Simulation summary

Ca2Cu6P5 in I4/mmm by GGA-PBEsol => mean atomic volume 15 Å³ per atom
ordered MgSe0.5S0.5 in P-4m2, no. 115, -3% [100] uniaxial strain by HSE => mean atomic volume 24 Å³ per atom
β-RuTa, under 1.5 GPa by LDA => mean atomic volume 15 Å³ per atom [measured: RuTa (Pm-3m) at ambient pressure: volume = 16.19 Å³/atom (diffraction)]
Zr4TaN4 in I4/m by GGA-PBEsol => mean atomic volume 13 Å³ per atom